Calculated properties

At the r²SCAN+rVV10 level, rhombohedral Tl4MnSc3Se8 in R-3m shows a cell volume per atom of 25.1 A^3/atom.

At the r²SCAN+rVV10 level, triclinic C6H7BrO4 in P-1 shows a cell volume per atom of 10.2 A^3/atom. When it is measured, the volume is 10.88 Å³/atom (170 K, diffraction).

According to DFT (r2SCAN), TmPdGa in Pnma has a cell volume per atom of 18.8 A^3/atom.

At the DFT (r2SCAN) level, orthorhombic BaZnSi2 in Pnma shows a cell volume per atom of 22.5 A^3/atom.

At the DFT (r2SCAN) level, tetragonal Ta8Nb in I4/mmm shows a cell volume per atom of 18.0 A^3/atom.

At the r²SCAN+U level, trigonal LaMnCrO6 in P-31c shows a cell volume per atom of 12.2 A^3/atom.

According to r²SCAN+rVV10, monoclinic C11H14BrKN4O2Pt in C2/m has a cell volume per atom of 10.6 A^3/atom.

At the r²SCAN+rVV10 level, monoclinic YAgCuTe3 in P2_1/m shows a cell volume per atom of 26.2 A^3/atom.

According to DFT (r2SCAN), orthorhombic Ce2Rh3Sn5 in Cmc2_1 has a cell volume per atom of 21.8 A^3/atom.

According to r²SCAN+rVV10, rhombohedral Na3Tl3ZnBr8 in R-3m has a cell volume per atom of 31.2 A^3/atom.

At the DFT (r2SCAN) level, SrPdAl2 in Cmcm shows a cell volume per atom of 22.5 A^3/atom.

According to DFT (r2SCAN), tetragonal La2NiIrGa in P4/nmm has a cell volume per atom of 23.6 A^3/atom.

At the r²SCAN+U level, orthorhombic CuZnRuO4 in Imma shows a cell volume per atom of 10.9 A^3/atom.

According to r²SCAN+rVV10, triclinic RbAg2VBr8 in P-1 has a cell volume per atom of 28.4 A^3/atom.

At the r²SCAN+U level, tetragonal Rb4KPu3O12 in I4/m shows a cell volume per atom of 16.8 A^3/atom.

According to r²SCAN+U, monoclinic YbTi(PO4)2 in C2/m has a cell volume per atom of 12.1 A^3/atom.

According to r²SCAN+U, Ca2CoWO6 in C2/m has a cell volume per atom of 11.8 A^3/atom. In experiments on Ca2CoWO6 (P21/c), the volume is 11.67 Å³/atom (diffraction).

According to r²SCAN+rVV10, Rb3Re2NCl10 in I4/mmm has a cell volume per atom of 27.2 A^3/atom.

At the r²SCAN+rVV10 level, tetragonal Fr4CrTe4 in I-42m shows a cell volume per atom of 49.4 A^3/atom.

According to DFT (r2SCAN), tetragonal LaRuAl5 in P4/mmm has a cell volume per atom of 19.5 A^3/atom.

At the DFT (r2SCAN) level, tetragonal ordered BaMg0.75Zn0.25 in P4/mmm shows a cell volume per atom of 39.8 A^3/atom.

At the DFT (r2SCAN) level, La6FeCoIn2 in I4mm shows a cell volume per atom of 29.5 A^3/atom.

At the r²SCAN+rVV10 level, rhombohedral Ti2SbTe2 in R-3m shows a cell volume per atom of 25.3 A^3/atom.

At the DFT (r2SCAN) level, orthorhombic Zr6MoIr5 in Cmmm shows a cell volume per atom of 17.9 A^3/atom.